{"formula": "In2LaPt", "sg": "Cmcm", "xc": "PET-MAD-S 1.6 (machine-learned potential)", "volume [Å³ per atom]": 24}
{"formula": "Mo3Cr2", "sg": "P4/mmm", "case": "-1.2% uniaxial strain along [001]", "xc": "DFT-PBEsol", "volume [Å³ per atom]": 14}
{"formula": "gadolinium stannate", "sg": "C2/m, no. 12", "xc": "DFT-r2SCAN", "largest spin moment on one atom [μB]": 6.752, "lab value": "Gd2Sn2O7 (pyrochlore, Fd-3m): ordered moment 6 μB (for Gd, 0.1 K, powder neutron diffraction)"}
{"formula": "BaLaFeHfO6", "sg": "I-4, no. 82", "xc": "DFT-r2SCAN", "remark": "not the ground state", "net magnetic moment [μB per atom]": 0.5}
{"formula": "GdSn3", "sg": "P4/mmm, no. 123", "case": "-1.5% axial strain in the [110] direction", "xc": "DFT-PBEsol", "net magnetic moment [μB per atom]": 0.0}
{"formula": "TiNb2CoCu6", "sg": "P4mm, no. 99", "xc": "DFT (LDA)", "density of states within about 0.2 eV of the Fermi level [states/eV per atom]": 0.755}
{"formula": "ordered CaAl1.5Ga2.5", "sg": "Amm2, no. 38", "case": "biaxially strained by +3% in the (010) plane, cell otherwise fixed", "xc": "rSCAN", "density of states within about 0.2 eV of the Fermi level [states/eV per atom]": 0.216}
{"formula": "Sr2MgH6", "sg": "P-3m1, no. 164", "case": "+1% axial strain in the [11-20] direction", "xc": "vdW-DF-cx", "remark": "doubtful", "hole mass (harmonic mean over directions) [m_e]": 0.504}
{"formula": "HfGa2F8", "sg": "C2/m", "xc": "DFT-r2SCAN", "calculated smallest direct gap [eV]": 4.773}
{"formula": "Ta6V2Pd", "sg": "Immm, no. 71", "case": "+1.5% axial strain in the [010] direction", "xc": "DFT-PBEsol", "volume [Å³ per atom]": 16}
{"formula": "CdSn5Te6", "sg": "C2/m", "xc": "DFT-r2SCAN", "shortest distance from Sn to its first shell of neighbours [Å]": 3.156, "longest distance from Sn to its first shell of neighbours [Å]": 3.224}
{"formula": "PdTeI2", "sg": "P21/m", "xc": "rev-vdW-DF2", "remark": "doubtful: this method may have relaxed the cell to another structure than the given one", "volume [Å³ per atom]": 31}
{"formula": "SrCu2PbSb2", "sg": "P-3m1, no. 164", "xc": "DFT-HSE06", "elastic constant C33 [GPa]": 63.19, "elastic constant C44 [GPa]": 30.37, "Poisson's ratio (Hill average)": 0.256, "longitudinal speed of sound in a polycrystal [km/s]": 3.612, "transverse speed of sound in a polycrystal [km/s]": 2.068, "elastic Debye temperature [K]": 232.1}
{"formula": "Ir2Pt3Ni2", "sg": "R3m, no. 160", "xc": "MACE-MPA-0 (machine-learned potential)", "lowest optical phonon at the zone centre (negative if imaginary) [cm⁻¹]": 41.12}
{"formula": "Li2HPSe4", "sg": "P1", "xc": "PET-OMat-S (machine-learned potential)", "bulk modulus [GPa]": 17}
{"formula": "B19 MoIr", "sg": "Pmma", "xc": "DFT-r2SCAN", "calculated band gap [eV]": 0.0, "lab value": "band gap 0 eV (a metal, no gap)"}